PBEsol+SOC gives BaMgGaSn₂ (I-4m2, no. 119) a density of states within about 0.2 eV of the Fermi level of 0.454 states/eV per atom. DFT (r2SCAN) predicts that Sr₂Mn₂OTe₂F₂ (I4/mmm, no. 139) (cell parameters taken from Sr₂Mn₂OSe₂F₂) has a net moment of 0.00 μB per atom. hybrid DFT (HSE06) predicts that aluminum arsenate (Cmcm, no. 63) (cell parameters taken from AlPO₄) has a computed band gap of 5.52 eV. r2SCAN+D3(BJ) predicts that scandium vanadate (Cmcm, no. 63) has a static permittivity of 13.1. r2SCAN+D3(BJ) gives NaPt₂Se₃ (R-3m, no. 166) a lowest optical phonon at the zone centre (negative if imaginary) of 63.18 cm⁻¹. r2SCAN+D3(BJ)-ATM predicts that TlGaSSe (P6₃mc, no. 186) has a volume of 25.9 Å³ per atom. vdW-DF-cx predicts that In₃PSb₂ (I-4m2, no. 119) has a computed band gap of 0.00 eV. r2SCAN+rVV10 gives Ni3Cu (I4/mmm) a volume of 10.6 Å³ per atom. DFT (PBEsol) predicts that ordered Mg₀.₄Cd₀.₆Te (I-4m2, no. 119) has an elastic constant C33 of 48.56 GPa, an elastic constant C44 of 17.88 GPa, a Poisson's ratio (Hill average) of 0.351, a longitudinal speed of sound in a polycrystal of 3.360 km/s, a transverse speed of sound in a polycrystal of 1.609 km/s and an elastic Debye temperature of 166.4 K. DFT (r2SCAN) predicts that Ga6PAs2Sb3 (P3m1) has a volume of 25.3 Å³ per atom. DFT-LDA gives Mg3Hg3S4Se2 (P3m1) (remark: doubtful: it includes the strain energy of another functional's geometry) an energy of formation of -0.82 eV per atom. hybrid DFT (HSE06) gives MgAg2Al2 (C2/m) (+3.6% biaxial strain in the (001) plane, other dimensions held) (remark: doubtful) an energy relative to the unstrained cell of 27.14 meV/atom. HSE06+D3(BJ) gives 1T-hafnium diselenide (ε_biax = +1.5% in the (0001) plane, all other strains zero) a computed band gap of 1.28 eV. As measured, unstrained HfSe2 (CdI2-type layered hexagonal, P-3m1) has a band gap of 1.22 eV (single crystal, 300 K, optical absorption). DFT (PBEsol) predicts that MgBi₂O₆ (P4₂/mnm, no. 136) (ε_biax = +1% in the (001) plane, all other strains zero) (remark: without LO-TO splitting) has a top optical phonon of 623 cm⁻¹. DFT (r2SCAN) predicts that ordered In₀.₅Ga₀.₅BN₂ (Amm2, no. 38) (+2.4% [010] uniaxial strain) has a lowest optical phonon at the zone centre (negative if imaginary) of -193.1 cm⁻¹, a mean electronic relative permittivity of 5.925 and a long-wavelength refractive index (mean over directions) of 2.434. HISS+SOC gives K₂SnHfSe₄ (P2/m, no. 10) (+1.12% shear deformation between [100] and [010]) a computed smallest direct gap of 0.886 eV, an energy relative to the unstrained cell of 0.354 meV/atom and a shear stress of 0.359 GPa. SevenNet-0 (machine-learned potential) predicts that AgIn₂AsS₂ (I-4m2, no. 119) (P = 1 GPa) (remark: without LO-TO splitting) has a top optical phonon of 265 cm⁻¹. DFT (r2SCAN) predicts that L21 VCo₂Al has a volume of 11.7 Å³ per atom. DFT (r2SCAN) predicts that Cd₄GeS₅ (I4/mmm, no. 139) (cell parameters taken from Cd₄SnS₅) has a computed band gap of 0.00 eV. DFT (r2SCAN) predicts that V5FeRu2 (Cmmm) has a density of 8.323 g/cm³, a mean distance to the nearest neighbour of 2.537 Å, a lattice constant a of 5.894 Å, a lattice constant b of 8.323 Å, a lattice constant c of 4.170 Å and a mean distance from Ru to its 8 nearest neighbours of 2.552 Å. CHGNet 0.3.0 (machine-learned potential) gives SrAlO₃ (Pm-3m, no. 221) a lowest optical phonon at the zone centre (negative if imaginary) of 154.4 cm⁻¹. hybrid DFT (HSE06) predicts that MoNi₄ (I4/m, no. 87) ((001) biaxial strain, ε = +3%) has a lowest optical phonon at the zone centre (negative if imaginary) of 177.2 cm⁻¹. DFT (r2SCAN) gives CdZn₅STe₃Se₂ (Cm, no. 8) an energy of formation of -0.68 eV per atom. HSE06+D3(BJ) predicts that ordered Al₂Se₁.₅S₁.₅ (Cm, no. 8) has a volume of 20.3 Å³ per atom. PET-OMat-S+D3(BJ) (machine-learned potential) predicts that ZrRhSb (F-43m) has a volume of 20.4 Å³ per atom. MEAM (force field) predicts that Pt₇Ni₂ (P-31m, no. 162) has a volume of 14.2 Å³ per atom. HISS predicts that BaLaPd₂Sb₂ (P-3m1, no. 164) has a density of states within about 0.2 eV of the Fermi level of 0.241 states/eV per atom. hybrid DFT (HSE06) predicts that Sc₂Mn₃Ir (R-3m, no. 166) (remark: doubtful: it relaxed to a cell whose proportions differ from the given one's by over 8%) has an elastic constant C44 of 41.79 GPa and a largest spin moment on one atom of 4.148 μB. mTASK gives PbCdS2 (P3m1) a computed smallest direct gap of 2.836 eV. HSEsol gives YCuSnS₃ (P2₁/m, no. 11) a computed smallest direct gap of 2.244 eV. DFT (PBEsol) gives ordered Mg₀.₅Zn₀.₅In₂O₄ (F-43m, no. 216) a mean electron mass of 0.21 electron masses. PET-OMAD-S (machine-learned potential) gives HfTiZnIn (P4mm, no. 99) ((001) biaxial strain, ε = -1.2%) a lowest optical phonon at the zone centre (negative if imaginary) of 93.70 cm⁻¹.